Calculated properties

We ran vdW-DF on Sr_Ca in Ca2SnO4 (#55) (1 in 8) (remark: doubtful: it includes the strain energy of another functional's geometry) and found that its ΔE_sub is 0.5 eV.
When the (110) surface of Sc3ZnAl2 (P4/mmm) (4.6 Å film) is calculated with r2SCAN (remark: doubtful: the cells may differ in a second way, such as a distortion that only some of them made, so their differences needn't come from the stated change), the surface formation energy is 1.4 J/m2.
In the lab, TiO2 (I41/amd) shows a volume of 11.36 Å³/atom (diffraction). We ran r2SCAN+D3(BJ)-ATM on anatase TiO2 and found that its cell volume per atom is 11 Å3/atom.
When the (001) ScZr4N4 surface (#87) (4.5 Å film) is calculated with PET-MAD-S 1.6 (machine-learned potential), the surface formation energy is 1.8 J/m2.
We ran r2SCAN on the (010) In3PSb2 surface (#8) (6.7 Å film) and found that its surface formation energy is 0.5 J/m2.
When the (010) surface of ZrTiTe3 (P21/m) (5.7 Å film) is calculated with LDA (remark: doubtful: it includes the strain energy of another functional's geometry), the surface formation energy is 0.8 J/m2.
When Ta8NiB6 (#38) (middle pair) is calculated with r2SCAN, the density of states within about 0.4 eV of the Fermi energy is 0.474 states/eV per atom and the E(pair) − E(isolated defects) is -0.698 eV.
When the (11-20) BaGeAs surface (#187) (4.6 Å film) is calculated with HSE06, the density of states within about 0.2 eV of the Fermi energy is 0.315 states/eV per atom.
When a nanosheet of GaAlSeS (#164) (2 layers) is calculated with MACE-MPA-0+D3(BJ) (machine-learned potential), the cleaving energy is 0.4 J/m2.
We ran PBEsol on Bi_Ge in GeSe2 (#122) (1 in 16) and found that its ΔE_sub is 1.2 eV.
When Ag2CdGeSTe3 (#40) is calculated with PBEsol, the cell volume per atom is 29 Å3/atom.
When the (100) AgAuCuSn surface (#11) (10.2 Å film) is calculated with BLYP (remark: doubtful), the density of states within about 0.2 eV of the Fermi energy is 0.405 states/eV per atom.